At the MACE-MPA-0 (machine-learned potential) level, Sn5Ge3Pb4 (P3m1) (remark: without LO-TO splitting) shows an ω_max(Γ) of 178 cm-1. According to DFT (PBEsol), CoGaAl (F-43m) (remark: without LO-TO splitting) has an ω_max(Γ) of 299 cm-1. According to DFT (PBEsol), zinc-blende gallium antimonide (-1.5% uniaxial strain along [111]) (remark: without LO-TO splitting) has an ω_max(Γ) of 226 cm-1. Experiment gives unstrained GaSb (zinc blende, F-43m) a highest zone-centre phonon of 225.6 cm⁻¹ (Raman scattering). At the PBE+D4 level, Ga2AlAs3 (P3m1) (remark: without LO-TO splitting) shows an ω_max(Γ) of 372 cm-1. At the RPBE level, niobium phosphide (NbP) (I41md) (-3% biaxial strain in the (110) plane) (remark: without LO-TO splitting) shows an ω_max(Γ) of 409 cm-1. In the lab, unstrained NbP (I41md) shows a highest zone-centre phonon of 391 cm⁻¹ (single crystal, Raman at room temperature). At the DFT (PBE) level, barium aluminum niobate (Ba2AlNbO6) (Fm-3m) (remark: without LO-TO splitting) shows an ω_max(Γ) of 720 cm-1. At the SevenNet-l3i5 (machine-learned potential) level, MgHgF4 (Cmmm) (remark: without LO-TO splitting) shows an ω_max(Γ) of 467 cm-1. According to PET-MAD-S 1.6 (machine-learned potential), ZrSiC2 (R3m) (remark: without LO-TO splitting) has an ω_max(Γ) of 783 cm-1. According to MEAM (force field), rock-salt niobium carbide (-4.5% biaxial strain in the (111) plane, other dimensions held) (remark: without LO-TO splitting) has an ω_max(Γ) of 551 cm-1. In experiments on unstrained NbC (Fm-3m), the zone-centre TO phonon is 17 THz, or 567 cm⁻¹ (zone-centre optical mode, TO and LO not distinguished). At the revPBE level, CrTaC2 (P4/mmm) (remark: without LO-TO splitting) shows an ω_max(Γ) of 627 cm-1. According to DFT (PBE), RbLuSe2 (R-3m) (+2.25% shear strain between [11-20] and [1-100]) (remark: without LO-TO splitting) has an ω_max(Γ) of 168 cm-1. According to PBE+D3, ZB indium arsenide (-1% biaxial strain in the (001) plane) (remark: without LO-TO splitting) has an ω_max(Γ) of 209 cm-1. In experiments on unstrained InAs (F-43m), the highest zone-centre phonon is 221.8 cm⁻¹ (polycrystal, 295 K, micro-Raman).